Computed values

Ta4N5(0 0 1) surface [I4/m], 4.3 Å thick film by DFT (PBE) => vacuum work function 3.03 eV
Co2PdNi [R-3m] by EAM (force field) => cell volume per atom 12.2 Å^3/atom
YTaC2(11-20) surface [R-3m], 8.1 Å thick film by DFT-LDA => mean density of states in a window of roughly ±0.2 eV centred on E_F 0.317 states/eV per atom
Pb3Bi2Sb4Te12, 2D form by PW91 => electron affinity (EA) 4.39 eV
wurtzite ZnO [P63mc], (10-10) surface, 11.4 Å film by HSE06@PBE => electron affinity (EA) 4.85 eV; vs measured: electron affinity 4.6 eV ((10-10) face)
FeCo2 [P-6m2] by SevenNet-0 (machine-learned potential) => cell volume per atom 11.1 Å^3/atom
Sn2Si3Ge11 [Pm] by DFT-LDA => cell volume per atom 22.6 Å^3/atom
NiO (nickelous oxide) [R-3m], N-on-O substitution, 1 of 14 replaced by DFT (PBEsol) => net spin magnetisation per cell 0.956 Bohr magnetons, largest on-site spin moment 1.248 Bohr magnetons
1T'-molybdenum(IV) telluride, 2D form, number of layers: 1 by r2SCAN+D3(BJ) => mean density of states in a window of roughly ±0.2 eV centred on E_F 0.174 states/eV per atom
In2SeS [R3m], 2D form, number of layers: 1 by optB88-vdW (remark: doubtful) => ionization potential (IP) 6.62 eV
alpha-Sn [Fd-3m], neutral Cu interstitial, 32-atom cell by DFT (PBE) => mean density of states in a window of roughly ±0.4 eV centred on E_F 0.147 states/eV per atom
Y4Bi3Sb [Pm-3m] by r2SCAN meta-GGA => unit cell dimension a 6.293 angstrom
BaIn4Si3 [P4/mmm], neutral In on the Si site (8-fold site), 32-atom supercell, referenced to the pure elements by PET-MAD-S 1.6 (machine-learned potential) (remark: doubtful: it relaxed to a cell whose proportions differ from the given one's by over 8%) => formation enthalpy -1.07 eV
TaGe2 (tantalum digermanide) [P3212], neutral vacant Ta site, tantalum-rich, 27 atoms/cell by rev-vdW-DF2 (remark: doubtful: it includes the strain energy of another functional's geometry) => formation enthalpy 1.87 eV
Li3TlTe3 [Pm-3m], Sn-on-Tl substitution, 1 of 4 replaced by MACE-MPA-0 (machine-learned potential) => energy of substitution -0.59 eV
Cd3HgS2Se2 [Pmm2], P substituting for S (next to 2 Cd and 2 Hg), 1 in 8 by DFT (PBEsol) => energy of substitution 1.72 eV
Fe5Co4Pd [P4/mmm] by DFT (PBEsol) => unit cell dimension a 2.753 angstrom, c lattice constant 15.08 angstrom
TiWN2(11-20) surface [P-6m2], 8.5 Å thick film by DFT (PBE) => mean density of states in a window of roughly ±0.2 eV centred on E_F 0.534 states/eV per atom
Sb2Te3 [R-3m], sheet, 3 layers by PBE+D3(BJ) => energy of cleavage 0.48 J m-2
elemental silicon-II(1 1 0) surface, 21.9 Å thick film by DFT (PBEsol) => E_surf 1.34 J m-2; vs measured: Si (Fd-3m): surface energy 1.81 J/m² (single crystal, (110) face, double cantilever beam)
Ag5O6I [R-3c], neutral O self-interstitial, supercell of 24 atoms by DFT-LDA => net spin magnetisation per cell 2.097 Bohr magnetons, largest on-site spin moment 0.577 Bohr magnetons
L12 LaPb3 by SevenNet-0 (machine-learned potential) => cell volume per atom 30.8 Å^3/atom; vs measured: volume 30.16 Å³/atom (diffraction)
CuI [P4/nmm] by PBE+D3(BJ) => CBM effective mass 0.20 m_e; vs measured: CuI (cubic (Td)): electron mass 0.3 m_e (single crystal)
MnS2 (manganese disulphide) [Pa-3], (0 0 1) surface, 5.4 Å thick film by DFT (PBEsol) (remark: doubtful) => mean density of states in a window of roughly ±0.2 eV centred on E_F 0.248 states/eV per atom, spin polarisation in the vicinity of the Fermi level -78.06 %
Al4TeSeS2 [P3m1] by PBE+D3(BJ) => unit cell dimension a 3.725 angstrom, c lattice constant 16.20 angstrom
SnSi3(11-20) surface [R3m], 6.1 Å film with H-terminated surfaces by HSE06@PBE => electron affinity (EA) 3.12 eV
SnSi2O6 [C222] by rigid-ion Morse (force field) (remark: doubtful: the cell and its end members may not have kept one structure) => ΔH_mix relative to SiO2 (P6422) and SnO2 (P6422) 15.36 meV/atom
BiCuSeO(1 0 0) surface [P4/nmm], 7.9 Å thick film by MACE-MPA-0 (machine-learned potential) => E_surf 0.33 J m-2
Si2CGe(11-20) surface [P3m1], 7.0 Å thick film by DFT-LDA => ionization potential (IP) 4.58 eV
Ag2GaSn(11-20) surface [P-6m2], 6.5 Å thick film by PET-OMAD-S (machine-learned potential) => E_surf 0.47 J m-2
NaNCO [R3m], (11-20) surface, 3.5 Å film by r2SCAN meta-GGA => ionization potential (IP) 6.90 eV
CsRbSBr3I3 [R3m] by PW91 (remark: doubtful) => CBM effective mass 0.28 m_e